{"compound": "Co3Pd", "space_group": "Imm2", "system": "spins alternating (100) planes", "method": "GGA-PBE", "electronic DOS in a window of about ±0.4 eV centered on the Fermi energy [states/eV per atom]": 1.820, "highest spin moment of any atom [Bohr magnetons]": 1.773, "total energy with respect to the ferromagnetically initialised solution [meV per Co atom]": 257.8}
{"compound": "La5AlO9", "space_group": "R3", "method": "SevenNet-l3i5+D3(BJ) (machine-learned potential)", "average volume per atom [Å3/atom]": 15.7}
{"compound": "EuZn2Ge2", "space_group": "P4/nmm", "system": "+3% biaxial strain in the (110) plane", "method": "GGA-PBEsol", "length of lattice vector a [angstrom]": 4.283, "cell length c [angstrom]": 10.72, "density [g cm⁻³]": 7.238, "mean nearest-neighbor separation [angstrom]": 2.658, "shortest Eu nearest-neighbour distance [angstrom]": 3.194, "largest Eu–ligand distance in the first coordination shell [angstrom]": 3.432, "observed": "unstrained EuZn2Ge2 (P4/nmm): a = 4.309, c = 10.793 Å (single crystal, single-crystal X-ray diffraction)"}
{"compound": "h-BN-type MgO", "method": "LDA", "remark": "doubtful: it includes the strain energy of another functional's geometry", "total energy with respect to the NaCl-type structure [meV atom⁻¹]": 79.67}
{"compound": "WS2", "system": "sheet, +2% biaxial strain in its plane", "method": "GGA-PBEsol", "ionization potential (IP) [eV]": 5.70}
{"compound": "Fe5B2Si", "space_group": "I4/mcm", "system": "-0.8% biaxial strain in the (001) plane", "method": "LDA", "electronic DOS in a window of about ±0.4 eV centered on the Fermi energy [states/eV per atom]": 0.921, "spin polarization P close to the Fermi level [%]": -40.59, "highest spin moment of any atom [Bohr magnetons]": 1.883}
{"compound": "Ti2PtS4Se2", "space_group": "P-3m1", "method": "rev-vdW-DF2", "E_form [eV atom⁻¹]": -1.03}
{"compound": "cinnabar-type HgSe", "system": "+2.25% biaxial strain in the (0001) plane", "method": "PET-MAD-S 1.6+D3(BJ) (machine-learned potential)", "average volume per atom [Å3/atom]": 27.5, "observed": "unstrained HgSe (F-43m): volume = 27.98 Å³/atom (diffraction)"}
{"compound": "inverse Heusler Mn2CoAl", "system": "on the lattice of Mn2CoSi", "method": "r2SCAN+rVV10", "highest spin moment of any atom [Bohr magnetons]": 3.430}
{"compound": "ordered In0.75Al0.25Sb", "space_group": "Pm", "method": "r²SCAN", "computed energy band gap [eV]": 0.45}
{"compound": "LuGe2", "space_group": "Cmmm", "system": "+1% biaxial strain in the (100) plane", "method": "r²SCAN", "average volume per atom [Å3/atom]": 20.3}
{"compound": "ordered Sn0.5Ge0.5Si2N4", "space_group": "Pm", "system": "+2.4% uniaxial strain along [100], other dimensions held", "method": "PBE+D3", "electron effective mass [m_e]": 0.44}